Computed values

formula & space group & case & functional & remark & cell volume per atom [A^3/atom] & experiment \\
\hline
Ga4N3P & P-6m2 & - & rev-vdW-DF2 & - & 17.8 & - \\
TaW$_{2}$MoSe$_{8}$ & P3m1 & - & PBE+D3(BJ) & - & 20.2 & - \\
AgMn$_3$N & P$\bar{4}$m2, no. 115 & -1.5% equibiaxial strain in (001) & MACE-MPA-0 (machine-learned potential) & doubtful & 12.2 & unstrained AgMn3N (Pm-3m): volume = 12.99 Å³/atom (diffraction) \\
AgLiS & Cmcm & (010)-plane biaxial strain: -1% & LDA & - & 16.9 & - \\
CoMnO$_{2}$ & R-3m & - & rigid-ion Morse (force field) & - & 10.2 & - \\
Ga2SeS & P-3m1 & - & PET-OMAD-S+D3(BJ) (machine-learned potential) & - & 21.5 & - \\
CdZn$_{2}$S$_{2}$Te & P3m1 & (11-20)-plane biaxial strain: -1% & Stillinger-Weber (force field) & - & 23.9 & - \\
Li$_{3}$SrAlTe$_{4}$ & P-43m & (001)-plane biaxial strain: +1% & PET-OMat-S (machine-learned potential) & - & 32.2 & - \\
cubic disodium sulfide & - & - & LDA & - & 21.8 & volume = 23.39 Å³/atom (diffraction) \\
Ag$_{2}$HgSiTe$_{4}$ & I-42m & - & PBEsol & - & 30.6 & - \\
Ta5WN3 & Cm & -2% biaxial strain in the (100) plane & PBE & - & 13.0 & - \\
FeZn$_{3}$C$_{4}$ & Immm & - & LAK & - & 10.3 & - \\
hcp elemental silver & - & - & CHGNet 0.3.0 (machine-learned potential) & - & 18.0 & volume = 17.81 Å³/atom (diffraction) \\
Hg$_{2}$TeS & R-3m & - & PET-OMAD-S (machine-learned potential) & - & 23.5 & - \\
Cs$_{2}$ZrBr$_{3}$I$_{3}$ & R3m & - & r2SCAN & - & 42.0 & - \\
Ba$_{2}$SbNbTe$_{6}$ & P-3m1 & - & PET-OMAD-S+D3(BJ) (machine-learned potential) & - & 31.3 & - \\
Ga$_{3}$V$_{3}$N$_{8}$ & Pm & - & PBEsol & - & 12.4 & - \\
YBa$_{2}$Cu$_{3}$O$_{7}$ & Pmmm & -1% [100] uniaxial strain & PBEsol & - & 13.0 & unstrained YBa2Cu3O7 (Pmmm): volume = 13.24 Å³/atom (diffraction) \\
MgHfInC & P-6m2 & - & SevenNet-l3i5 (machine-learned potential) & - & 18.2 & - \\
CuBiF$_{4}$ & R-3m & at p = 2.5 GPa & PET-OMat-S (machine-learned potential) & - & 14.1 & - \\
Ge2SbGaTe5 & P3m1 & P3m1 order with 10% unlike pairs & rev-vdW-DF2 & - & 28.6 & - \\
rubidium bromide & Pm-3m & (001)-plane biaxial strain: +1% & LDA & - & 31.7 & unstrained RbBr (Fm-3m): volume = 40.65 Å³/atom (diffraction) \\
AgTlI$_{2}$ & I4/mcm & (001)-plane biaxial strain: +0.5% & PBEsol & - & 32.0 & unstrained AgTlI2 (I4/mcm): volume = 33.30 Å³/atom (diffraction) \\
CdHg$_{3}$Zn$_{2}$O$_{6}$ & P3m1 & at p = 9 GPa & r2SCAN & - & 14.1 & - \\
Pb2SSe & R-3m & -0.75% biaxial strain in the (0001) plane & PET-MAD-S 1.6 (machine-learned potential) & - & 28.0 & - \\
Zn$_{2}$NiO$_{3}$ & P-3m1 & (0001)-plane biaxial strain: -1% & PET-OMat-S (machine-learned potential) & - & 9.8 & - \\
Al$_{4}$AsPSb$_{2}$ & Pm & - & CHGNet 0.3.0 (machine-learned potential) & - & 25.4 & - \\
BaSrNb$_{2}$O$_{6}$ & Fm-3m & - & PBE & - & 13.9 & - \\
BAl$_{3}$Sb$_{2}$As$_{2}$ & Amm2 & - & PBEsol & - & 23.2 & - \\
1T-SnSe2 & P-3m1 & - & LDA & - & 24.7 & volume = 25.64 Å³/atom (diffraction) \\
Co$_{4}$HfNbSi$_{4}$ & Cmmm & (010)-plane biaxial strain: +2.4% & PBE & - & 13.6 & - \\
Sn2SSe & R-3m & - & r2SCAN & - & 25.9 & - \\